compound & space group & functional & V/N [Å³/atom] & expt. \\
\hline
NaFe2O4 & I-4 & r²SCAN+U & 14.3 & - \\
CsMnSbAs & #11 & r²SCAN+rVV10 & 31.7 & - \\
Magnéli phase V5O9 & P-1 & r²SCAN+U & 10.2 & volume = 10.00 Å³/atom (diffraction) \\
YPt2Al & #225 & DFT (r2SCAN) & 17.9 & - \\
ordered K0.5Na0.5CuO2 & #10 & r²SCAN+rVV10 & 12.4 & - \\
LuFe2O4 & P2/m & r²SCAN+U & 12.3 & LuFe2O4 (R-3m): volume = 12.34 Å³/atom (diffraction) \\
Ho3InO6 & R3 & optB86b-vdW & 14.0 & - \\
CsMnCl3 & #166 & r²SCAN+U+rVV10 & 27.5 & volume = 27.94 Å³/atom (diffraction) \\
Cs2ZrF6 & #166 & DFT (r2SCAN) & 20.7 & Cs2ZrF6 (P-3m1): volume = 19.81 Å³/atom (diffraction) \\
TiNb2MoC4 & #156 & DFT (r2SCAN) & 10.7 & - \\
PtGaAl & R-3m & DFT (r2SCAN) & 17.2 & - \\
HgAuTeI & #24 & r²SCAN+rVV10 & 34.4 & - \\
Lu6Co23 & #225 & DFT (r2SCAN) & 13.6 & - \\
K3FeF6 & #225 & r²SCAN+U & 17.0 & - \\
benitoite-type BaTiGe3O9 & - & r²SCAN+rVV10 & 14.6 & - \\
ReB & #63 & DFT-PBE & 10.2 & - \\